Computed values

formula; space group; system; functional; remark; result; expt.
antiperovskite Mn3GaC; Pm-3m, no. 221; -; GGA-PBEsol; -; magnetic moment per atom 0.80 μB/atom; saturation moment per atom = 0.6622 μB (powder, in a saturating field, 4.2 K, high-field magnetisation)
Cu2AlGaO4; P-3m1; -2.4% biaxial strain in the (10-10) plane; GGA-PBE; -; "c-axis lattice parameter 11.23 Å; ρ 5.686 g/cm³; nearest-neighbor distance averaged over all atoms 1.863 Å; smallest first-neighbour distance of gallium 1.966 Å; longest Ga bond length in the first coordination shell 2.003 Å; out-of-plane strain normal to (10-10) 1.728 %"; -
B4 MgO; -; +2.25% biaxial strain in the (0001) plane; GGA-PBE; -; low-frequency dielectric constant 6.7; unstrained MgO (phase not stated): static permittivity = 9.65 (298 K, at 100 Hz)
Pb2AlTaO6; P4/mmm, no. 123; +0.5% biaxial strain in the (001) plane; GGA-PBEsol; -; calculated band gap 1.50 eV; -
Zn2HfSnO6; R3; -; GGA-PBEsol; -; m_e* 0.29 m₀; -
In6SbAs2P3; P31m, no. 157; -1% biaxial strain in the (0001) plane; GFN1-xTB (tight binding); -; "elastic strain energy 1.744 meV/atom; mean biaxial stress (tension positive) -0.988 GPa"; -
AuSbTe2; P3m1, no. 156; -; WC; -; N(E) within ~0.2 eV of E_F 0.344 states/eV per atom; -
LiInF4; R-3m, no. 166; at 2.5 GPa; PET-OMAD-S+D3(BJ) (machine-learned potential); -; volume 11.0 Å³/atom; LiInF4 (Pbcn) at ambient pressure: volume = 11.54 Å³/atom (diffraction)
ordered Sn0.25Si0.25Ge0.5; P3m1, no. 156; -; GGA-PBE; -; volume 25.8 Å³/atom; -
VMoN2; P-6m2, no. 187; -; GGA-PBE; -; volume 9.4 Å³/atom; -
filled skutterudite LaFe4P12; -; +1.5% biaxial strain in the (001) plane; rev-vdW-DF2; doubtful; N(E) within ~0.4 eV of E_F 0.298 states/eV per atom; -
SrTaP2I; Ima2, no. 46; -; GGA-PBE; doubtful: it includes the strain energy of another functional's geometry; E_form -0.73 eV per atom; -
Ga3V3N8; Pm, no. 6; -1.5% uniaxial strain along [001]; GGA-PBEsol; -; "longest Ga bond length in the first coordination shell 1.993 Å; avg. transverse strain ε_T 0.385 %"; -
SnSi5C6; Pm, no. 6; -; GGA-PBE; doubtful: it includes the strain energy of another functional's geometry; E_form 0.00 eV per atom; -
MnPt6Ni5; P4/mmm, no. 123; -; PET-OMat-S (machine-learned potential); -; "shear modulus (VRH average) 93.36 GPa; E_VRH 245.8 GPa; elastic tensor component C11 379.7 GPa; elastic tensor component C12 128.8 GPa; elastic tensor component C13 178.0 GPa; elastic tensor component C33 283.0 GPa"; -
Cu5NiSn2; Amm2, no. 38; at 5 GPa; GGA-PBEsol; -; volume 13.1 Å³/atom; -
MgSc2GeO6; P21/c, no. 14; -; r2SCAN+D3(BJ); -; directionally averaged hole effective mass (harmonic mean) 1.298 m₀; -
VAsBr; -; freestanding sheet; GGA-PBEsol; -; "N(E) within ~0.2 eV of E_F 0.819 states/eV per atom; spin polarisation of the electronic states near the Fermi level -26.80 %; largest single-site spin moment (m_max) 0.481 μ_B"; -
Mg3S2Te; P3m1, no. 156; -; GGA-PBE; -; E_form -1.19 eV per atom; -
AlB2-type ZrB2; P6/mmm, no. 191; -; PET-OMAD-S (machine-learned potential); -; K_0 221 GPa; bulk modulus = 215 GPa (AlB2 type)
IrNiSi2; Pmn21, no. 31; -; LDA; -; calculated band gap 0.00 eV; -
Sb3GaP4; Cm, no. 8; -; GGA-PBEsol; -; "shear modulus (VRH average) 29.01 GPa; E_VRH 69.55 GPa; Poisson's ratio ν_H in the Hill approximation 0.199; longitudinal sound speed in the polycrystalline material 3.763 km s⁻¹; transverse wave speed c_T in a polycrystalline solid 2.307 km s⁻¹; Θ_D (elastic) 273.6 K"; -
Al3AsP2; P3m1, no. 156; -; WC; -; calculated band gap 1.24 eV; -
Au2ZnGeS4; I-42m, no. 121; at 6 GPa; GGA-PBEsol; -; volume 19.6 Å³/atom; -